We ran PBEsol on neutral antisite S on the Ni sublattice (S_Ni) in nickel monosulfide (P-3m1, no. 164) (sulfur-rich, 36 atoms/cell) (remark: doubtful: it includes the strain energy of another functional's geometry) and found that its formation energy is 1.68 eV.
We ran LDA on calcium lead antimonide (Ca2Pb3Sb3) (P-4m2, no. 115) and found that its computed band gap is 0.00 eV.
When a neutral Li interstitial in SiO2 (P6322) (36-atom cell, Si-rich) is calculated with PET-OMat-S (machine-learned potential), the formation energy is -0.38 eV.
When the (110) surface of HfZrC2 (P4/mmm) (9.3 Å film) is calculated with LDA (remark: doubtful: it includes the strain energy of another functional's geometry), the surface energy per unit area is 2.06 J/m2.
We ran PET-OMat-S (machine-learned potential) on a neutral interstitial H atom (H_i) in tungsten molybdenum sulfide (W4MoS10) (Cm, no. 8) (supercell size: 30 atoms, reference: pure elements) (remark: doubtful: it includes the strain energy of another functional's geometry) and found that its formation energy is 0.94 eV.
When gallium aluminum arsenide (GaAlAs2) (Pmn2_1, no. 31) is calculated with LDA (remark: doubtful: it includes the strain energy of another functional's geometry), the E_form is -0.39 eV/atom.
When Hf2VC3 (Immm) is calculated with r2SCAN, the DOS within ~0.4 eV of EF is 0.320 states/eV per atom.
When a (0001)-oriented surface of Mn-Sn compound Mn3Sn (P6_3/mmc, no. 194) (thickness t = 8.6 Å) is calculated with PET-OMat-S (machine-learned potential), the surface energy per unit area is 1.29 J/m2.
We ran PBE+D4 on a 2D sheet of cadmium(II) iodide and found that its ionisation energy is 6.42 eV.
When a neutral Sn vacancy (V_Sn) in tin silicide (SnSi5) (P3m1, no. 156) (24-atom supercell) is calculated with PBEsol (remark: doubtful), the total spin moment per cell is 0.294 Bohr magnetons and the maximum local spin moment is 0.024 Bohr magnetons.
When Nb5Se2S2 (C2/m, no. 12) is calculated with PBEsol, the mean interatomic distance between selenium and its 6 nearest neighbouring atoms is 2.679 Å.
When the (010) surface of baddeleyite-type TiO2 (P21/c) (7.3 Å film) is calculated with PET-OMAD-S (machine-learned potential), the surface energy per unit area is 1.93 J/m2. As measured, TiO2 (rutile, P42/mnm) has a mean surface energy of 2.2 J/m² (anhydrous surface).
When CsGaS2-mC16 is calculated with r2SCAN, the cell volume per atom is 31.5 Å³ per atom. In the lab, it shows a volume of 30.83 Å³/atom (diffraction).
We ran PBEsol on yttrium holmium nitride (Y3HoN4) (Pm-3m, no. 221) and found that its bulk elastic modulus is 169 GPa.
We ran PBEsol on the Ta-V compound TaV (Pm-3m, no. 221) and found that its crystal density is 12.53 g/cm3, its mean nearest-neighbour distance is 2.712 Å, its mean interatomic distance between vanadium and its 8 nearest neighbouring atoms is 2.712 Å and its mean interatomic distance between tantalum and its 8 nearest neighbouring atoms is 2.712 Å.
We ran PBE+D3(BJ) on a 2D sheet of 3R-MoSSe (R3m, no. 160) (N = 4 layers) and found that its cleavage energy is 0.65 J/m2.